First-principles data

AuPt2 [C2/m]; r2SCAN; volume 16.1 Å³/atom
tetragonal SnZrO4 [I-4m2]; PBEsol; volume 14.1 Å³/atom
tetragonal Sn2Ru [I4/mcm], ε_biax = -0.8% in the (100) plane; HSE06; volume 19.1 Å³/atom; vs expt.: unstrained Sn2Ru (I4/mcm): volume 19.37 Å³/atom (diffraction)
AuAg4Sn [C2/m]; PBEsol; volume 17.7 Å³/atom
YAlH6 [R-3m]; r2SCAN; volume 8.6 Å³/atom
stannite SnCu2BeSe4 [I-42m]; PET-OMAD-S (machine-learned potential); volume 21.0 Å³/atom
rhombohedral Hf3S2SeTe3 [R3], ε_biax = -1% in the (0001) plane; r2SCAN+D3(BJ); volume 26.7 Å³/atom
monoclinic ordered Hf1.25Zr0.75O [Cm]; PBEsol; volume 15.1 Å³/atom
HfZrMoRh [P4mm]; r2SCAN; volume 17.8 Å³/atom
Hf2Ti2CN3 [P3m1]; SG4; volume 10.6 Å³/atom
rhombohedral Ga4HgP4S [R3m]; r2SCAN; volume 21.2 Å³/atom
rhombohedral YRbS2 [R-3m]; PBEsol; volume 26.4 Å³/atom; vs expt.: volume 26.95 Å³/atom (302 K, diffraction)